Crystal & Space group & Case & Functional & Remark & Result & measured \\
\hline
monoclinic AlSCl & P2_1/m & - & r²SCAN+D3(BJ) & - & cell parameter a 5.367 angstrom; length of lattice vector b 3.636 angstrom; unit cell dimension c 7.382 angstrom; mass density 2.179 g/cm^3; mean nearest-neighbour distance 2.148 angstrom; ∠(a, c) of the conventional cell 90.52 degrees & AlSCl (orthorhombic): density 1.87 g/cm³ \\
rhombohedral CsCuTlBi & R3m & - & LDA & - & enthalpy of formation -0.09 eV per atom & - \\
monoclinic C10H4N2S2 & P2_1/c & +3% biaxial (010) strain at constant perpendicular cell length & HSE06+D3(BJ) & - & computed lowest direct band-gap energy E_dir 2.830 eV; hole eff. mass (directional harmonic avg.) 3.051 m_0; E_strain 1.562 meV/atom; ⟨σ∥⟩ (tension positive) 0.628 GPa & - \\
rhombohedral Cd3Be2Se4Te & R3m & - & HISS+SOC & - & computed lowest direct band-gap energy E_dir 0.920 eV; hole eff. mass (directional harmonic avg.) 0.335 m_0 & - \\
CsCaBiBr6 & P-31c & - & PBEsol & - & computed band gap Eg 3.68 eV & - \\
ferrocene (C10H10Fe) & P2_1/c & - & rVV10 & doubtful & CBM effective mass 3.70 m_0 & - \\
cubic Ca2Ta2O7 & Fd-3m & ε_biax = +2% in the (001) plane & PBEsol & - & hole eff. mass (directional harmonic avg.) 1.606 m_0; E_strain 8.982 meV/atom; ⟨σ∥⟩ (tension positive) 5.740 GPa & - \\
Ir8Te5S7 & P1 & -1.2% biaxial strain in the (001) plane & PBEsol & - & E_strain 5.576 meV/atom; ⟨σ∥⟩ (tension positive) -4.030 GPa & - \\
MgO & Pm-3m & at 4 GPa & PBEsol & - & computed lowest direct band-gap energy E_dir 3.747 eV & MgO (rock-salt, Fm-3m) at ambient pressure: band gap 7.8 eV (approximate) \\
hexagonal MoSe3 & P6_322 & - & r2SCAN & - & mass density 5.915 g/cm^3; mean nearest-neighbour distance 2.480 angstrom; cell parameter a 6.296 angstrom; unit cell dimension c 5.444 angstrom & - \\
hexagonal PbSe & P6_3mc & - & r²SCAN+rVV10 & - & elastic constant C33 21.86 GPa; elastic constant C44 11.41 GPa; ν_VRH 0.286 & PbSe (Fm-3m): Poisson's ratio 0.27 (polycrystal, PECS sintered) \\
LaAlCl6 & C2 & - & HSE06+D3 & doubtful: two programs disagree under rev-vdW-DF2 & unit cell dimension c 6.404 angstrom & - \\
hexagonal Ti3Co2Au3 & P-62m & strained +3.38% in shear between [11-20] and [0001] & HSE06 & - & computed band gap Eg 0.00 eV & - \\
Mn2AlB2 MAB phase & - & parallel magnetic moments & LDA & - & electronic DOS in a window of about ±0.4 eV centered on the Fermi energy 0.617 states/eV per atom; largest atomic spin magnetic moment 0.000 μB; spin polarization around the Fermi energy 5.77 % & Mn2AlB2 (Cmmm): ordered moment 0.71 μB (for Mn, at 1.6 K, by neutron diffraction) \\
CuZnGa2 & Cmcm & -2% biaxial strain in the (010) plane & r2SCAN & - & cell parameter a 3.743 angstrom; length of lattice vector b 8.745 angstrom; unit cell dimension c 7.285 angstrom; mass density 7.474 g/cm^3; mean nearest-neighbour distance 2.479 angstrom; minimum first-shell coordination distance d_min of Cu 2.478 angstrom & - \\
orthorhombic ordered Li4Sn0.5Ge0.5O4 & Amm2 & - & HSE06 & - & computed lowest direct band-gap energy E_dir 5.051 eV; median optical transition energy 11.61 eV & - \\
rhombohedral LiVSe2 & R3m & - & PBEsol & - & enthalpy of formation -0.97 eV per atom & - \\
tetragonal ordered GaAs0.4Sb0.6 & I-4m2 & - & PBEsol & - & enthalpy of formation -0.17 eV per atom & - \\
orthorhombic MgLu3Rh3Cu2 & Amm2 & - & PET-OMat-S (machine-learned potential) & - & atomic volume 18.2 Å³/atom & - \\
cubic Gd3SnC & Pm-3m & - & MACE-MPA-0 (machine-learned potential) & - & atomic volume 24.4 Å³/atom & - \\
hexagonal CoB & P6_3/mmc & - & MACE-MPA-0 (machine-learned potential) & - & enthalpy of formation -0.26 eV per atom & - \\
hexagonal Fe2Mo & P6_3/mmc & ε_biax = +1.5% in the (11-20) plane & MS2 & - & electronic DOS in a window of about ±0.4 eV centered on the Fermi energy 0.998 states/eV per atom; spin polarization around the Fermi energy 0.33 %; largest atomic spin magnetic moment 1.614 μB & - \\
cubic Zn2AgS4 & Fd-3m & - & SCAN & doubtful: it includes the strain energy of another functional's geometry & enthalpy of formation -0.16 eV per atom & - \\
cubic Hf4Ag3AuCu16 & P-43m & at 4.5 GPa & r2SCAN & - & computed band gap Eg 0.00 eV & - \\